Calculated properties

[PBEsol] chromium tin oxide (Cr3SnO8) [C2/m, #12], at 3 GPa: electronic DOS in a window of about ±0.4 eV centered on the Fermi energy = 0.307 states/eV per atom, spin polarization near EF = 98.44 %, highest spin moment of any atom = 2.032 μ_B
[PBEsol] intermetallic YNb [Pm-3m, #221]: enthalpy of formation = 0.59 eV atom⁻¹
[PBEsol] zirconium aluminum carbide (Zr5Al2C3) [R-3m, #166]: atomic volume = 16.2 Å³/atom
[PBE] rock-salt YSb [Fm-3m]: B0 = 61 GPa [expt.: bulk modulus = 66 GPa (NaCl type)]
[GFN1-xTB (tight binding)] Ge5Si3 [Pmm2], -0.75% uniaxial strain along [100]: theoretical band gap Eg = 0.27 eV
[PBE] intermetallic Ni7Al2Ga2 [P-6m2, #187], -1% equibiaxial strain in (0001): electronic DOS in a window of about ±0.4 eV centered on the Fermi energy = 0.618 states/eV per atom, E_strained − E_unstrained = 3.000 meV per atom, mean in-plane stress (negative in compression) = -3.790 GPa
[PBE+D3(BJ)] manganese niobium sulfide (MnNbS4) [P-6m2, #187] (remark: not the ground state): volumetric mass density = 4.485 g/cm³, avg. NN distance rNN = 2.370 angstrom, a = 3.198 angstrom, unit-cell edge length c = 11.54 angstrom, ⟨dNN⟩ (Mn site, 6-fold coordination) = 2.296 angstrom
[PET-OMat-S (machine-learned potential)] strontium molybdenum titanium oxide (Sr2MoTiO6) [P4/mmm, #123]: atomic volume = 12.8 Å³/atom
[rev-vdW-DF2] TiMoSe4 [P-6m2], at 6 GPa: a = 3.311 angstrom, unit-cell edge length c = 12.06 angstrom, volumetric mass density = 6.667 g/cm³, avg. NN distance rNN = 2.522 angstrom
[PBEsol] hafnium zirconium nickel silicide (HfZrNi2Si4) [Pm, #6], +1.5% equibiaxial strain in (001): atomic volume = 14.1 Å³/atom
[PBEsol] cobalt germanide (Co2Ge) [Pnma, #62], uniaxial strain ε = -2.25% along [100]: magnetization M = 0.41 μB per atom
[r²SCAN] cubic Laves phase Be2Ta, at 3 GPa: a = 6.472 angstrom, volumetric mass density = 9.752 g/cm³, avg. NN distance rNN = 2.420 angstrom, shortest center-to-vertex distance in the Be coordination polyhedron = 2.288 angstrom, distance from beryllium to the furthest atom in its first coordination sphere = 2.288 angstrom, relative volume change = -1.664 % [expt.: Be2Ta (C15, Fd-3m) at ambient pressure: a = 6.507 Å; Be2Ta (Fd-3m) at ambient pressure: density = 8.95 g/cm³]
[r²SCAN] 4H-Ge [P63/mmc, #194]: atomic volume = 22.9 Å³/atom [expt.: Ge (Fd-3m): volume = 22.64 Å³/atom (298 K, diffraction)]
[rSCAN] alpha-NaFeO2 [R-3m] (remark: not the ground state): magnetization M = 1.25 μB per atom [expt.: saturation moment per atom = 1.25 μB (in a saturating field, pulsed-field magnetization to 25 T)]
[PBE+D3(BJ)] 1T-TiSe2 [P-3m1]: electronic DOS in a window of about ±0.2 eV centered on the Fermi energy = 0.314 states/eV per atom
[GW (G₀W₀@PBE)] rock-salt BaS [Fm-3m]: theoretical band gap Eg = 3.56 eV [expt.: band gap = 3.81 eV (NaCl type, single crystal, 2 K, indirect, X conduction band to Γ valence band)]
[optB88-vdW] titanium tungsten molybdenum sulfide (TiW2MoS8) [P3m1, #156], uniaxial strain ε = +3% along [11-20]: atomic volume = 18.8 Å³/atom
[PBEsol] K5Cl4I [P4/mmm, #123]: theoretical band gap Eg = 3.74 eV
[PBE] calcium tin titanium oxide (CaSnTi2O6) [Pmm2, #25]: theoretical minimum vertical band gap = 1.965 eV
[PBEsol] AlB2-type ErSi2, under biaxial strain of -3% in the (0001) plane, other dimensions fixed: avg. NN distance rNN = 2.486 angstrom, shortest center-to-vertex distance in the Si coordination polyhedron = 2.254 angstrom, distance from silicon to the furthest atom in its first coordination sphere = 2.254 angstrom
[PBE+D3(BJ)] MgSiN2 [R3m, #160]: G_VRH = 74.01 GPa, polycrystalline Young's modulus (Hill) = 190.9 GPa, elastic stiffness coefficient c11 = 293.9 GPa, elastic stiffness coefficient c12 = 101.2 GPa, elastic stiffness coefficient c13 = 55.90 GPa [expt.: MgSiN2 (Pna21): shear modulus = 113 GPa (powder), Young's modulus = 281 GPa (powder)]
[PBE0@PBE] lanthanum yttrium oxide (LaYO3) [P3m1, #156], +3% equibiaxial strain in (0001): theoretical minimum vertical band gap = 6.795 eV
[PBEsol] Al2AsSb [R3m, #160]: theoretical band gap Eg = 0.49 eV
[PBE0] Mg2TiO4 [P-3m1], on the lattice of Mg2SiO4: theoretical minimum vertical band gap = 6.943 eV
[PBE] sodium silver boride (NaAgB2) [P-6m2, #187], at 6 GPa: theoretical band gap Eg = 0.00 eV
[PBE+U] Ag6CuCrF12 [R-3]: highest spin moment of any atom = 2.920 μ_B
[MACE-MPA-0 (machine-learned potential)] cadmium mercury sulfide (CdHg4S5) [R3m, #160]: B0 = 49 GPa
[LDA] LiO4Br, 2D form, fixed LiO4I cell: electron affinity = 5.21 eV
[PBE+D3(BJ)] TiSnS2Se2 [P3m1, #156], -1% equibiaxial strain in (0001): E_strained − E_unstrained = 2.201 meV per atom, mean in-plane stress (negative in compression) = -1.428 GPa
[HSE06@PBE] Li2TaNbO6 [R-3], +1.5% uniaxial strain along [11-20]: theoretical minimum vertical band gap = 4.793 eV
[LDA] barium lead zirconium oxide (BaPbZr2O6) [Pmm2, #25]: atomic volume = 14.2 Å³/atom
[rev-vdW-DF2] Ge4STe3 [Pm, #6], +2.25% equibiaxial strain in (001): E_strained − E_unstrained = 7.881 meV per atom, mean in-plane stress (negative in compression) = 1.980 GPa